| crystal | space group | case | functional | volume [Å³ per atom] | measured |
|---|---|---|---|---|---|
| ZrTa4C5 | C2/m, monoclinic | -1.2% (001) biaxial strain | GGA-PBE | 11.3 | - |
| In5PAs4 | I-4, tetragonal | - | GGA-PBEsol | 27.6 | - |
| CoNiSi4 | R-3m, rhombohedral | - | GFN1-xTB (tight binding) | 14.2 | - |
| PtSe | P42/m, tetragonal | - | GGA-PBEsol | 19.5 | - |
| 1T-SnSe2 | - | uniaxially strained by +1.5% along [1-100] | PBE+D3(BJ) | 25.6 | unstrained SnSe2 (P-3m1): volume 25.64 Å³/atom (diffraction) |
| PbRu2SnO6 | P4/mmm, tetragonal | - | GGA-PBEsol | 12.1 | - |
| L12 Fe3Pt | - | uniaxially strained by -1% along [001] | PET-OMat-S (machine-learned potential) | 13.0 | unstrained Fe3Pt (Pm-3m): volume 12.97 Å³/atom (diffraction) |
| GaBPAs | P3m1 | - | r²SCAN | 16.9 | - |